Computed values

| crystal | symmetry | system | observed | theory | remark | result |
|---|---|---|---|---|---|---|
| C15 SrPt2 | - | - | - | DFT-PBE | - | density of states within about 0.4 eV of the Fermi level 0.573 states/eV per atom |
| ZrTiVN3 | P3m1 | neutral Zr-on-vanadium antisite, 24-atom host supercell | - | DFT-PBE | - | density of states within about 0.4 eV of the Fermi level 0.472 states/eV per atom; spin polarisation near the Fermi level 2.86 %; net spin moment of the cell 0.426 μB; largest spin moment on one atom 0.131 μB |
| FeB-type hafnium monosilicide (100) | - | 10.2 Å thick film | - | DFT (LDA) | doubtful | work function 2.73 eV |
| CsKCl2 | P4/mmm | - | - | DFT-PBE | - | density 2.586 g/cm³; mean distance to the nearest neighbour 3.389 Å; mean distance from K to its 6 nearest neighbours 3.391 Å; mean distance from Cs to its 6 nearest neighbours 3.391 Å |
| GeSb2Se2Te2 | R3m | sheet, 1 layer | - | rev-vdW-DF2 | - | mean distance to the nearest neighbour 2.894 Å; height between the outermost atoms 10.80 Å; lattice constant a 4.116 Å |
| Li2O | R-3m | neutral Li vacancy, under +1.6% of biaxial strain in the (111) plane, 24-atom cell | - | DFT-PBEsol | - | mean outward shift of the defect site's first shell of neighbours 0.091 Å; largest shift of a host atom 0.211 Å |
| wurtzite SiGe (10-10) | - | H-terminated 16.9 Å slab | - | DFT-PBEsol | - | electron affinity 3.72 eV |
| TaMoS3Se | P3m1 | neutral Mo-on-Ta antisite, 24-atom cell, μ_i = μ_i(pure element) | - | PBE+D3(BJ) | - | formation energy 0.50 eV |
| zinc-blende HgSe | F-43m | (110) surface, 6.7 Å film | bulk HgSe (F-43m): band gap 0.0 eV (zero-gap material) | DFT-HSE06 | - | calculated band gap 1.38 eV |
| platinum | R-3m | neutral vacancy, in-plane strain: +2.4% biaxial, plane: (111), cell size: 27 atoms, μ_i = μ_i(pure element) | Pt (fcc, Fm-3m): vacancy formation energy 1.5 eV | DFT-PBE | doubtful: it includes the strain energy of another functional's geometry | formation energy 0.63 eV |
| InAlSb2 | R3m | Cd substituting for In, 1 in 7 | - | RPBE+D3 | - | calculated widest gap near the Fermi level 0.570 eV; calculated gap between filled and empty levels 0.000 eV |
| copper vanadium selenide | P-43m | - | - | PET-OMat-S (machine-learned potential) | - | formation energy -0.49 eV/atom |
| 3R-niobium diselenide | - | nanosheet, 2L | NbSe2 (P63/mmc): work function 5.9 eV | DFT-r2SCAN | doubtful: the result may have an error that comes from the set-up or the analysis | work function 5.71 eV |
| hexagonal-diamond germanium (10-11) | - | H-terminated 10.9 Å slab | - | DFT-PBE | - | electron affinity 3.80 eV |
| rutile-type silica | - | neutral C interstitial, O-rich limit, 24-atom supercell | - | MACE-MPA-0 (machine-learned potential) | - | formation energy 9.81 eV |
| LiAgO | I4/mmm | - | - | SevenNet-0 (machine-learned potential) | - | shear modulus (Hill average) 21.44 GPa; Young's modulus (Hill average) 56.21 GPa; elastic constant C11 83.03 GPa; elastic constant C12 50.13 GPa; elastic constant C13 26.11 GPa; elastic constant C33 79.13 GPa |
| Ba2Sr2MoRuO8 | Amm2 | - | - | DFT-r2SCAN | doubtful: it includes the strain energy of another functional's geometry | formation energy -2.56 eV/atom |
| HfZrN2 | P-6m2 | (11-20) surface, 6.3 Å film | - | DFT-r2SCAN | - | work function 3.94 eV |
| cobalt diphosphide | P21/c | - | band gap 0.34 eV (powder, temperature dependence of resistivity) | DFT-PBE | - | calculated smallest direct gap 0.494 eV |
| Pd3Ru | P63/mmc | neutral B interstitial, Ru-rich limit, 24-atom supercell | - | DFT-PBEsol | - | formation energy -0.50 eV |
| CaBr2 | - | (001) film, about 11 Å thick, with Sn for the outermost Ca | - | DFT-PBE | - | calculated smallest direct gap 3.008 eV |
| Nb3Au2 | I4/mmm | - | volume 17.34 Å³/atom (diffraction) | PET-MAD-S 1.6 (machine-learned potential) | - | volume 17.8 Å³/atom |
| spinel MgRh2O4 | Fd-3m | - | - | DFT-PBEsol | - | formation energy -1.26 eV/atom |
| RhPt (101) | P4/mmm | 6.8 Å thick film | - | MACE-MPA-0 (machine-learned potential) | - | surface energy 1.69 J/m2 |
| cesium silver indium chloride double perovskite | Fm-3m | - | volume 28.68 Å³/atom (213 K, diffraction) | DFT-PBEsol | - | volume 28.0 Å³/atom |
| MoFe2B4 (001) | Immm | 18.9 Å thick film | - | DFT-PBE | - | mean distance to the nearest neighbour 1.948 Å; distance between the film's outermost nuclei 17.21 Å; shortest distance between two atoms 1.785 Å |
| aluminum tantalate (010) | C2/c | 15.0 Å thick film | - | DFT-PBEsol | - | mean distance to the nearest neighbour 1.850 Å; distance between the film's outermost nuclei 14.32 Å; shortest distance between two atoms 1.762 Å |
| B20 cobalt monosilicide | P213 | neutral Si vacancy, Co-rich limit, 32-atom supercell | - | PET-OMat-S+D3(BJ) (machine-learned potential) | - | formation energy 1.17 eV |
| GeSb2SeTe3 | R3m | - | - | DFT (LDA) | doubtful: it includes the strain energy of another functional's geometry | formation energy -0.11 eV/atom |
| TaWSSe3 | P3m1 | vanadium substituting for Ta, 1 in every 4 substituted | - | r²SCAN+D3(BJ)-ATM | - | density of states within about 0.4 eV of the Fermi level 0.229 states/eV per atom; spin polarisation near the Fermi level 2.45 %; net spin moment of the cell 2.109 μB; largest spin moment on one atom 1.352 μB |
| KRb3NiHgO4 | Amm2 | - | - | DFT-PBE | - | volume 23.9 Å³/atom |
| 24H-cadmium iodide | - | nanosheet, 4L | - | PBE0@PBE | - | electron affinity 3.33 eV |